Computed values

With PET-OMAD-S (machine-learned potential), we obtain for a neutral Nb vacancy in D022 NbPd3 (I4/mmm) (36-atom cell, Nb-rich) a formation energy of 2.51 eV.
Calculations on Na substituting for Rb in rock-salt RbH (Fm-3m) (1 in 27) with DFT (r2SCAN) yield a lattice constant a of 5.966 Å, a mean distance from the doped site to its 6 nearest neighbours of 2.760 Å and a change in volume per atom of -1.822 %.
Calculations on TiNiSi2 (Pmn21) with DFT (PBEsol) (remark: doubtful: it includes the strain energy of another functional's geometry) yield a formation energy of -0.62 eV/atom.
With MACE-MPA-0+D3(BJ) (machine-learned potential), we obtain for Al6As3SbP2 (Cm) a shear modulus (Hill average) of 36.40 GPa, a Young's modulus (Hill average) of 95.97 GPa, a highest zone-centre vibration of the computed cell of 413.7 cm⁻¹ and an energy of mixing from Al2AsSb and Al2AsP in the R3m structure of -0.922 meV/atom.
Calculations on Pd4Sb4Te3Se (R3) with DFT (PBEsol) yield a density of states within about 0.4 eV of the Fermi level of 0.428 states/eV per atom and an energy of mixing from PdSbSe and PdSbTe in the P213 structure of 9.545 meV/atom.
Calculations on a (11-20) surface slab of Ga2AsSb (about 8 Å thick ({110} on the underlying cubic axes), with P for the outermost As) with PBEsol+D3(BJ) yield a theoretical band gap of 0.85 eV.
With DFT (PBEsol), we obtain for the neutral V_Nb defect in Ta3Nb2C5 (C2/m) (30-atom cell, from the pure elements) a formation energy of 4.37 eV.
With SevenNet-l3i5 (machine-learned potential), we obtain for B6AsP2Sb3 (P31m) a bulk modulus of 140 GPa.
With DFT (PBE), we obtain for Bi substituting for Si (next to 6 Si, 1 Ti, 3 W and 2 Zr) in ZrW2TiSi4 (Pmm2) (1 in 16) (remark: doubtful: it includes the strain energy of another functional's geometry) a substitution energy of 2.18 eV.
With EAM (force field), we obtain for the FeCu4Al5(0 1 0) surface (C2/m) (6.0 Å film) a surface energy of 1.15 J/m2.
Calculations on a nanosheet of TaMoTe2Se2 with DFT (r2SCAN) (remark: doubtful) yield a work function of 5.17 eV.
With MACE-MPA-0 (machine-learned potential), we obtain for the Ba_K defect (site 1 of 2) in KAuC2N2 (R-3) (1 in 6) a substitution energy of -2.08 eV.
Calculations on Rb2CdI4 (I4/mmm) with MS2 yield a formation energy of -1.24 eV/atom.
With PET-MAD-S 1.6 (machine-learned potential), we obtain for the Ge_Ga defect (9-fold site) in Ti5Ga4 (P63/mcm) (1 in 16) a substitution energy of -0.69 eV.
Calculations on Ta2Nb2AsP3 (C2) with DFT (PBE) yield a density of states within about 0.4 eV of the Fermi level of 0.216 states/eV per atom.
With DFT (PBEsol), we obtain for Sc3RuC4 (Immm) a volume of 11.2 Å³/atom. In experiments on it, the volume is 11.51 Å³/atom (293 K, diffraction).